DFT results

Zn2GeO4 (P4122) by hybrid DFT (HSE06) => theoretical minimum direct band gap 3.73 eV [experiment: Zn2GeO4 (R-3): band gap 4.4 eV (powder, diffuse reflectance)]
CsBa2TcO6 (cesium barium technetium oxide) (P2_1/c) by hybrid DFT (HSE06) => theoretical minimum direct band gap 2.45 eV
CuZn2GaTe4 (copper zinc gallium telluride) (I-42m) by r²SCAN+rVV10 => theoretical minimum direct band gap 1.16 eV
YAgGe2Se4 (Fmm2) by hybrid DFT (HSE06) => theoretical minimum direct band gap 1.05 eV
TlGaSe2 (thallium gallium selenide) (I4/mcm) by hybrid DFT (HSE06) => theoretical minimum direct band gap 0.93 eV
cubic perovskite MgRbF3 (Pm-3m) by DFT (r2SCAN) => theoretical minimum direct band gap 8.47 eV
MgSnF4 (magnesium tin fluoride) (P-1) by hybrid DFT (HSE06) => theoretical minimum direct band gap 4.84 eV, theoretical energy gap including spin-orbit interaction 4.64 eV
wurtzite BeTe by hybrid DFT (HSE06) => theoretical minimum direct band gap 3.56 eV [experiment: BeTe (F-43m): smallest direct gap 4.2 eV]
InNHCl (Pmn2_1) by HSE06+D3 => theoretical minimum direct band gap 3.25 eV, theoretical energy gap including spin-orbit interaction 3.13 eV, density ρ 4.76 g cm⁻³, energy above the convex hull of competing phases 7 meV/atom
Sr2PtO3 (strontium platinum oxide) (Ama2) by hybrid DFT (HSE06) => theoretical minimum direct band gap 3.29 eV, theoretical energy gap including spin-orbit interaction 2.45 eV
NaSnN (sodium tin nitride) (P6_3mc) by hybrid DFT (HSE06) => theoretical minimum direct band gap 2.24 eV
Pr2SiO4Te (P2_1/c) by hybrid DFT (HSE06) (remark: 4f levels left out) => theoretical minimum direct band gap 2.52 eV, theoretical energy gap including spin-orbit interaction 2.39 eV
NaTaN2 (I-42d) by hybrid DFT (HSE06) => theoretical minimum direct band gap 3.87 eV
Li4HfS4 (lithium hafnium sulfide) (Pnma) by hybrid DFT (HSE06) => theoretical minimum direct band gap 4.62 eV, theoretical energy gap including spin-orbit interaction 4.56 eV
In(OH)2F (Pmn21) by HSE06+D3 => theoretical minimum direct band gap 4.92 eV, theoretical energy gap including spin-orbit interaction 4.88 eV, density ρ 4.48 g cm⁻³, energy above the convex hull of competing phases 27 meV/atom
NdTaO4 (neodymium tantalum oxide) (Pbca) by hybrid DFT (HSE06) (remark: 4f levels left out) => theoretical minimum direct band gap 6.14 eV
Ga2AlN3 (gallium aluminum nitride) (Imm2) by hybrid DFT (HSE06) => theoretical minimum direct band gap 3.77 eV, theoretical energy gap including spin-orbit interaction 3.77 eV, density ρ 5.23 g cm⁻³, energy above the convex hull of competing phases 15 meV/atom [experiment: Ga2AlN3 (alloy, P63mc): band gap 4.09 eV (film, photoluminescence peak)]
ordered In0.25Ga0.75Sb0.75As0.25 (P6_3mc) by hybrid DFT (HSE06) => theoretical minimum direct band gap 0.26 eV, theoretical energy gap including spin-orbit interaction 0.00 eV, density ρ 5.51 g cm⁻³, energy above the convex hull of competing phases 53 meV/atom
vaterite LuBO3 (C2/c) by hybrid DFT (HSE06) => theoretical minimum direct band gap 7.46 eV, density ρ 7.41 g cm⁻³, energy above the convex hull of competing phases -56 meV/atom [experiment: LuBO3 (phase not stated): density 6.9 g/cm³]
BeGaVO4 (Pnma) by hybrid DFT (HSE06) => theoretical minimum direct band gap 2.75 eV
SrV2O5 (strontium vanadium oxide) (Pmmn) by hybrid DFT (HSE06) => theoretical minimum direct band gap 3.37 eV, density ρ 4.15 g cm⁻³, energy above the convex hull of competing phases -14 meV/atom
Cu2WTe4 (copper tungsten telluride) (P-42_1c) by hybrid DFT (HSE06) => theoretical minimum direct band gap 1.10 eV
Si4C4F (P-3m1) by hybrid DFT (HSE06) => theoretical minimum direct band gap 3.22 eV
HfBaSi3S9 (P-6c2) by hybrid DFT (HSE06) => theoretical minimum direct band gap 2.71 eV, theoretical energy gap including spin-orbit interaction 2.54 eV
Ba2BiInO6 (Fm-3m) by hybrid DFT (HSE06) => theoretical minimum direct band gap 0.88 eV
Al3MgCu2PS5 (P-4m2) by hybrid DFT (HSE06) => theoretical minimum direct band gap 2.76 eV
Ca3ZrTi2N6 (calcium zirconium titanium nitride) (Pmmn) by DFT (r2SCAN) => theoretical minimum direct band gap 1.32 eV
Sr2MgSb2 (strontium magnesium antimonide) (Cmc2_1) by DFT (r2SCAN) => theoretical minimum direct band gap 1.48 eV
TiAlBiPbO6 (R3m) by hybrid DFT (HSE06) => theoretical minimum direct band gap 3.98 eV, theoretical energy gap including spin-orbit interaction 3.64 eV
Rb2V3O8 (P4bm) by hybrid DFT (HSE06) => theoretical minimum direct band gap 2.94 eV
ordered Mg0.5Zn0.5O (R-3m) by hybrid DFT (HSE06) => theoretical minimum direct band gap 4.84 eV [experiment: Mg0.5Zn0.5O (alloy, P63mc): band gap 4.5 eV (film)]
VSb2I2 (R-3m) by hybrid DFT (HSE06) => theoretical minimum direct band gap 1.91 eV